Simulation summary

At the r2SCAN level, KTaOBr4 [C2] shows a net spin moment of 0.00 μ_B/atom. According to HSE06, LaLiO4Ti [P4/nmm, no. 129] has a κL along the highest-κL direction (BTE, HSE06, 300 K) of 6.92 W m⁻¹ K⁻¹. At the r²SCAN+rVV10 level, In4PSb3 [Pmm2, no. 25] shows a modulus of elasticity in shear of 24 GPa and an E of 63 GPa. At the AMSET without the carriers' screening of phonons (r²SCAN's bands fitted to HSE06's, with spin-orbit coupling) level, MgCd2Se3 [Cmc21] (temperature: 600, bands: hse06, carriers: electrons, doping: 19) shows an electron mobility at 600 K (AMSET) of 90 cm2/V·s, a μe (AMSET, 600 K, second-best axis) of 92 cm2/V·s, a relative contribution of polar optical phonons to electron scattering in the pure crystal at 600 K of 96 %, a 1/τ_POP (electrons, pure crystal, 600 K) of 107.7 per ps, an AMSET carrier mobility at an n-type doping level of 10¹⁹ cm⁻³ and T = 600 K of 71 cm2/V·s and a σ (AMSET, ne = 10¹⁹ cm⁻³, T = 600 K) of 113 S/cm. According to r²SCAN+U, MoO(PO4) [Cc] has a calculated density of 3.96 g cm⁻³ and a decomposition energy ΔEd (compound minus competing phases) of 6 meV/atom. Measurements on MoO(PO4) (P4/n) find a density of 4.06 g/cm³ (single crystal, directly measured density). At the r2SCAN level, O2Pr2Sb [I4/mmm, no. 139] shows a photon-energy span of the optically clear window above the lowest-lying plasmon mode of 0.71 eV, a width of the energy window where the principal components of Re ε differ in sign of 1.72 eV, a chroma C* of 43, a lightness L* of 46.4, an a* of 43 and a colour coordinate b* of -4. At the r²SCAN+rVV10 level, the (017) facet of As2In2Rb3 [Immm, no. 71] shows a surface energy γ of 0.36 J m-2. At the r²SCAN+rVV10 level, InN4PZn2 [I-4, no. 82] shows an atomic volume of 11.5 Å3/atom. According to r2SCAN, Ca2Ni7 [R-3m, no. 166] has a modulus of elasticity in shear of 59 GPa and an E of 153 GPa. According to r²SCAN+rVV10, AlSiTc [I4mm, no. 107] has an atomic volume of 13.3 Å3/atom. According to r2SCAN, rock-salt ClLi has an atomic volume of 16.7 Å3/atom. Experimentally, it has a volume of 17.00 Å³/atom (diffraction). At the r²SCAN+rVV10 level, Cl5In2Sc [C2/c, no. 15] shows an atomic volume of 26.6 Å3/atom.